First-principles data

HISS predicts that orthorhombic barium orthosilicate [Pnma, orthorhombic] (using the r²SCAN-relaxed structure) has a theoretical Eg^dir of 7.23 eV.
BEEF-vdW predicts that stannite-type copper zinc germanium selenide has a volume per atom of 23.2 Å^3/atom. Experiment gives Cu2ZnGeSe4 (I-42m) a volume of 21.73 Å³/atom (diffraction).
HSEsol predicts that altaite (lead telluride) has a bulk modulus B0 of 46 GPa. As measured, it has a bulk modulus of 41.1 GPa (303 K).
HSE06 predicts that Ti2GeC MAX phase [P63/mmc] has a shear modulus (isotropic average) of 120 GPa, a polycrystalline Young's modulus E of 293 GPa, an isotropic Poisson ratio ν of 0.219, an elastic stiffness coefficient c11 of 320 GPa, an elastic stiffness coefficient c12 of 89.5 GPa and an elastic stiffness coefficient c13 of 105 GPa.
r2SCAN+U, at 300 K with vibrations gives rock-salt manganese(II) oxide [Fm-3m, cubic] a volume per atom of 11.1 Å^3/atom. In experiments on MnO (Fm-3m), the volume is 10.99 Å³/atom (diffraction).
HSE06 gives cotunnite-type stannous chloride [Pnma, orthorhombic] (geometry from r2SCAN plus rVV10 nonlocal correlation) a theoretical band gap of 3.91 eV. As measured, it has a band gap of 3.9 eV (300 K, diffuse reflectance).
r2SCAN+D3 predicts that CoB (cobalt monoboride) [Pnma, orthorhombic] has a volume per atom of 7.5 Å^3/atom. Experiment gives it a volume of 7.86 Å³/atom (diffraction).
r2SCAN0 predicts that RbAuCl4 [C2/c] has a formation enthalpy of -1.13 eV per atom. Experimentally, RbAuCl4 (C2/c) has a formation enthalpy of -614 kJ/mol (isoperibol solution calorimetry).
BLYP predicts that Ti2Ga [P63/mmc] has a volume per atom of 16.8 Å^3/atom. As measured, it has a volume of 16.15 Å³/atom (diffraction).
revPBE+D3 predicts that K4Nb2S11 [Pca21] has a volume per atom of 24.9 Å^3/atom. In experiments on K4Nb2S11 (Pca21), the volume is 25.87 Å³/atom (293 K, diffraction).
r2SCAN predicts that orthorhombic calcium zirconate has an a-axis length of 5.769 Å, a b of 8.011 Å and a c-axis lattice parameter of 5.577 Å. Experimentally, it has a = 4.02 Å (perovskite, on the paper's own axes).
rev-vdW-DF2 predicts that wolframite-type MgWO4 [P2/c] has a bulk modulus B0 of 141 GPa. In the lab, MgWO4 (P2/c) shows a bulk modulus of 160 GPa (wolframite, powder, high-pressure x-ray diffraction).